First-principles data

Within PET-OMat-S (machine-learned potential), Ga5N2P2As (R3m) is found to have a cell volume per atom of 17.6 Å³/atom.
Within r²SCAN+rVV10+SOC, Mg3Hg5S6Se2 (P3m1) is found to have a cell volume per atom of 25.1 Å³/atom.
cubic ZrRuS (F-43m, No. 216) was studied in hybrid DFT (HSE06), where its cell volume per atom equals 17.2 Å³/atom.
When unstrained Cs2MgH4 (Pnma) is measured, the volume is 23.59 Å³/atom (diffraction). Within DFT (r2SCAN), tetragonal Cs2MgH4 (I4/mmm, No. 139) (+2.4% biaxial strain in the (100) plane) is found to have a cell volume per atom of 20.2 Å³/atom.
Within rMS-RPBEl, orthorhombic Ga6AsSb5 (Pmm2, No. 25) is found to have a cell volume per atom of 28.5 Å³/atom.
Within DFT (PBEsol), InMnVBr6 (P312) is found to have a cell volume per atom of 29.1 Å³/atom.
Within hybrid DFT (HSE06), Nb2AuC (P63/mmc) is found to have a cell volume per atom of 14.8 Å³/atom.
CdHgZn2S4 (P-42m) was studied in Hartree-Fock+SOC, where its cell volume per atom equals 24.5 Å³/atom.
rhombohedral ordered MgS0.8Se0.2 (R3m, No. 160) was studied in DFT (PBEsol), where its cell volume per atom equals 23.2 Å³/atom.
MoAl (P4/nmm) was studied in OFR2, where its cell volume per atom equals 15.1 Å³/atom.
Within SevenNet-l3i5 (machine-learned potential), tetragonal Mo2Si (I4/mcm, No. 140) is found to have a cell volume per atom of 14.6 Å³/atom.
Within hybrid DFT (HSE06), Hf2Si3C5 (I-4m2) is found to have a cell volume per atom of 12.4 Å³/atom.
monoclinic SrCa2In2As4 (C2/m, No. 12) was studied in PET-OMat-S (machine-learned potential), where its cell volume per atom equals 29.8 Å³/atom.
tetragonal Mg2ZnNi (P4/mmm, No. 123) was studied in DFT (LDA), where its cell volume per atom equals 14.6 Å³/atom.
Within PET-MAD-S 1.6 (machine-learned potential), cubic ordered NaCl0.75Br0.25 (Pm-3m, No. 221) is found to have a cell volume per atom of 23.1 Å³/atom.
orthorhombic ordered In0.4Ga0.6Sb (Imm2, No. 44) was studied in PET-OMat-S (machine-learned potential), where its cell volume per atom equals 32.5 Å³/atom.
tetragonal ZnGa2Te4 (P-42m, No. 111) was studied in LAK, where its cell volume per atom equals 32.5 Å³/atom.
In the lab, unstrained MgSiP2 (I-42d) shows a volume of 20.65 Å³/atom (diffraction). Within BLYP, chalcopyrite MgSiP2 (I-42d, No. 122) (-2% uniaxial strain along [110]) is found to have a cell volume per atom of 21.8 Å³/atom.
When unstrained NiSi (Pnma) is measured, the volume is 12.15 Å³/atom (diffraction). MnP-type NiSi (-3% uniaxial strain along [001]) was studied in r²SCAN+rVV10, where its cell volume per atom equals 11.7 Å³/atom.
Experiment gives SiSe2 (Ibam) a volume of 28.25 Å³/atom (diffraction). Within hybrid DFT (HSE06), tetragonal SiSe2 (I-42d, No. 122) is found to have a cell volume per atom of 26.5 Å³/atom.
Within vdW-DF-cx, NaCuC2 (P4/mmm) (-1% biaxial strain in the (110) plane) is found to have a cell volume per atom of 16.9 Å³/atom.
Within vdW-DF, cubic Rh3In (Pm-3m, No. 221) is found to have a cell volume per atom of 16.4 Å³/atom.
Within DFT (r2SCAN), monoclinic Au2AgNiIn2 (C2, No. 5) (+2% biaxial strain in the (010) plane) is found to have a cell volume per atom of 18.6 Å³/atom.
CaCoRuGe2 (I-4m2) was studied in DFT (PBEsol), where its cell volume per atom equals 16.8 Å³/atom.
tetragonal ordered Sc0.5Al0.5N (P4/mmm, No. 123) (-2.4% biaxial strain in the (001) plane) was studied in DFT (PBEsol), where its cell volume per atom equals 9.6 Å³/atom.
Within EAM (force field), trigonal PtCu3Ag2 (P-3m1, No. 164) is found to have a cell volume per atom of 14.2 Å³/atom.
In experiments on unstrained Bi2O2Se (I4/mmm), the volume is 18.49 Å³/atom (diffraction). tetragonal Bi2O2Se (I4/mmm, No. 139) (+1% uniaxial strain along [100]) was studied in PET-OMat-S (machine-learned potential), where its cell volume per atom equals 19.1 Å³/atom.
tetragonal Ir2RhCu (I-4m2, No. 119) was studied in SevenNet-0 (machine-learned potential), where its cell volume per atom equals 13.8 Å³/atom.
Sr4SnP (P4/mmm) was studied in DFT (r2SCAN), where its cell volume per atom equals 37.0 Å³/atom.
Experimentally, HfPdSn (F-43m) has a volume of 20.83 Å³/atom (diffraction). half-Heusler HfPdSn (F-43m, No. 216) was studied in MACE-MPA-0+D3(BJ) (machine-learned potential), where its cell volume per atom equals 20.9 Å³/atom.
Within DFT (PBEsol), hexagonal WV3C4 (P-6m2, No. 187) is found to have a cell volume per atom of 9.4 Å³/atom.
Experiment gives unstrained ZrSi (Cmcm) a volume of 17.49 Å³/atom (diffraction). Within DFT (PBEsol), CrB-type ZrSi (+1% biaxial strain in the (010) plane) is found to have a cell volume per atom of 17.5 Å³/atom.